DFT results

We ran MACE-MPA-0 (machine-learned potential) on SiO2 (space group I-4) (remark: doubtful) and found that its average volume per atom is 16.6 A^3/atom. In experiments on SiO2 (P3121), the volume is 12.58 Å³/atom (diffraction).
When TiSiGe (space group F222) is calculated with PBEsol, the average volume per atom is 14.7 A^3/atom.
We ran PBE on hafnium tin oxide (HfSnO₄) (space group P2₁/m) and found that its average volume per atom is 11.9 A^3/atom.
We ran PBE on copper silver iodide (Cu₃AgI₄) (space group P4̄3m) and found that its average volume per atom is 30.4 A^3/atom.
We ran LDA on YSc2AlN4 (space group I-4m2) and found that its average volume per atom is 11.2 A^3/atom.
We ran PET-OMat-S+D3(BJ) (machine-learned potential) on magnesium tin oxide (MgSn₂O₃) (space group C2/m) and found that its average volume per atom is 17.1 A^3/atom.
We ran PET-MAD-S 1.6 (machine-learned potential) on L12 Pd3Sn (space group Pm-3m) and found that its average volume per atom is 16.1 A^3/atom. In the lab, Pd3Sn (Pm-3m) shows a volume of 15.71 Å³/atom (diffraction).
We ran PBEsol on Al₃NPAs (space group P3m1) and found that its average volume per atom is 17.6 A^3/atom.
When yttrium tantalate (space group P2₁) is calculated with PBEsol, the average volume per atom is 11.7 A^3/atom. Experimentally, YTaO4 (P2/c) has a volume of 12.21 Å³/atom (diffraction).
We ran r2SCAN on potassium aluminum indium telluride (K₂AlInTe₄) (space group I4̄2m) and found that its average volume per atom is 34.1 A^3/atom.
When cubic perovskite potassium zinc fluoride (space group Pm3̄m) is calculated with PBE, the average volume per atom is 14.1 A^3/atom. Measurements on KZnF3 (Pm-3m) find a volume of 13.29 Å³/atom (diffraction).
When copper zinc hydride (CuZnH₃) (space group Pm3̄m) is calculated with RPBE, the average volume per atom is 9.1 A^3/atom.
We ran LDA on CoNiGeSi (space group Pmc2₁) and found that its average volume per atom is 12.0 A^3/atom.
We ran MACE-MPA-0 (machine-learned potential) on calcium zinc cadmium oxide (CaZnCd₂O₄) (space group P4̄2m) and found that its average volume per atom is 16.0 A^3/atom.
We ran PBE on indium antimonide-I and found that its average volume per atom is 36.5 A^3/atom. Experimentally, it has a volume of 34.12 Å³/atom (diffraction).
We ran PBE on Ti₂SiGe (space group P2/m) and found that its average volume per atom is 15.4 A^3/atom.
We ran SevenNet-0 (machine-learned potential) on PtPdZn₂ intermetallic (space group Pmmm) and found that its average volume per atom is 14.6 A^3/atom.
When PdAg3 (space group I4/mmm) is calculated with EAM (force field), the average volume per atom is 16.3 A^3/atom.
When NbAsI (space group Cm) is calculated with PBE, the average volume per atom is 25.8 A^3/atom.
When Ti6AlInN2 (space group P4/mmm) is calculated with MACE-MPA-0 (machine-learned potential), the average volume per atom is 14.5 A^3/atom.
When zinc-blende AlP (space group F-43m) is calculated with PW91, the average volume per atom is 20.8 A^3/atom.
When TlInSe2 (space group I4/mcm) is calculated with PET-MAD-S 1.6 (machine-learned potential), the average volume per atom is 28.9 A^3/atom. As measured, it has a volume of 27.77 Å³/atom (diffraction).
We ran optB88-vdW on HZO (space group C2/m) and found that its average volume per atom is 14.4 A^3/atom.
We ran PBE on Zn₃CdSe₂STe (space group Pmm2) and found that its average volume per atom is 25.6 A^3/atom.
We ran MACE-MPA-0+D3(BJ) (machine-learned potential) on Li₄SrB₂O₆ (space group P4₂/mnm) and found that its average volume per atom is 10.7 A^3/atom.
We ran PET-OMAD-S (machine-learned potential) on HfTiSi4 (space group Amm2) and found that its average volume per atom is 14.9 A^3/atom.
When bcc lithium metal is calculated with PBEsol, the average volume per atom is 20.3 A^3/atom. Experiment gives it a volume of 21.61 Å³/atom (293 K, diffraction).
We ran rev-vdW-DF2 on tungsten hafnium selenide (WHfSe₄) (space group Cm) and found that its average volume per atom is 22.2 A^3/atom.
We ran PET-MAD-S 1.6 (machine-learned potential) on Sc2InAlN4 (space group C2/m) and found that its average volume per atom is 10.9 A^3/atom.
We ran PET-OMat-S (machine-learned potential) on CoNi4 (space group C2/m) and found that its average volume per atom is 10.8 A^3/atom.
We ran PBEsol on β-Ag2Te (space group P21/c) and found that its average volume per atom is 21.8 A^3/atom. Experimentally, it has a volume of 22.61 Å³/atom (diffraction).
When In2GaAlSb3As (space group Cm) is calculated with PET-OMAD-S (machine-learned potential), the average volume per atom is 30.0 A^3/atom.